Calculated properties

* In₄SSeTe₄ [No. 6], on the lattice of Sb4SSeTe4: HSE06+D3(BJ) calculated lowest direct bandgap 0.582 eV
* BeZn₄SeTe₄ [No. 160]: r²SCAN electron effective mass 0.17 m0
* Mo₂Co [No. 140]: rVV10 mean density of states in a window of roughly ±0.2 eV centred on E_F 1.144 states/eV per atom
* LaIr₂Zn₂ [No. 139]: GGA-PBEsol (remark: without LO-TO splitting) highest-frequency Γ mode without LO–TO splitting 241 cm^-1
* MoTaSe₄ [No. 187]: vdW-DF-C09 enthalpy of formation -0.72 eV per atom
* InAl₄NAs₄ [No. 44]: r²SCAN+SOC cell volume per atom 20.5 Å^3/atom
* ZnAl4P4S [R3m]: optB86b-vdW calculated band-gap energy 1.62 eV
* Ge₂BiNbO₆ [No. 146]: rVV10 enthalpy of formation -1.75 eV per atom
* MgCdSTe [No. 156]: PBEsol+D3(BJ) cell volume per atom 27.4 Å^3/atom
* ScInWO₆ [No. 163]: vdW-DF3-opt1 cell volume per atom 11.9 Å^3/atom
* InAl4Sb5 [I-4]: DD-r²SCANH calculated lowest direct bandgap 1.979 eV
* As₂SeSCl₂ [No. 6]: r²SCAN+D3(BJ) Γ-point frequency of the computational cell's topmost phonon branch 337.6 cm^-1
* α-SnSe [Pnma], -1.6% uniaxial strain along [100]: rVV10 cell volume per atom 28.6 Å^3/atom; vs observed: unstrained SnSe (Fm-3m): volume = 27.27 Å³/atom (diffraction)
* InBiO₃ [No. 148], at 2 GPa: r²SCAN static k value 26.4; vs observed: InBiO3 (Pnma): static permittivity = 45 (film, impedance analyser)
* InAl₅As₃P₃ [No. 156], -3% biaxial strain in the (0001) plane: HSE calculated band-gap energy 0.81 eV
* Al4NAs2Sb [I-4], on the lattice of Ga4NAs2Sb: DFT-LDA (remark: without LO-TO splitting) highest-frequency Γ mode without LO–TO splitting 548 cm^-1